First-principles data

Crystal; Symmetry; Case; Theory; Remark; Calculated bandgap [eV]; observed
Al₂O₄Sr; P2₁; at the r²SCAN equilibrium geometry; LC-ωPBE; -; 11.44; band gap = 6.5 eV
B₃Ba₆S₁₂Sb; P2₁/c; -; vdW-DF3-opt2; -; 2.46; -
antifluorite Li₂O; -; -; HSEsol; -; 6.58; band gap = 8.0 eV
alpha-MnS; -; at the r²SCAN equilibrium geometry; G₀W₀@r2SCAN+U; -; 3.57; -
inyoite (CaB₃O₃(OH)₅·4H₂O); -; -; optB88-vdW; it relaxed far from the starting structure; 5.15; -
bytízite (Cu₃SbSe₃); -; -; AM05; -; 0.45; optical gap = 0.95 eV (roughly, from a Tauc plot for an indirect gap, at room temperature, by optical absorption, on a powder)
Cs2HgSe2; Pbam; on the r2SCAN+rVV10 structure; HSE; -; 2.85; optical gap = 3.0 eV (at an unstated temperature, by diffuse reflectance, on a powder)
α-Sn; -; -; HSE06, corrected for spin-orbit coupling; -; 0.00; band gap = 0.0 eV (α (gray tin), zero-gap)